Crystal & Space group & System & Theory & Remark & Highest Γ-point phonon frequency [cm⁻¹] & observed \\
\hline
TlCdInCl6 & P312 & - & PBEsol & without LO-TO splitting & 260 & - \\
α-Ga2O3 & - & uniaxial [1-100] strain of +4.5% & r2SCAN & without LO-TO splitting & 698 & Ga2O3 (corundum, R-3c): highest zone-centre phonon = 686.7 cm⁻¹ (film, Raman scattering) \\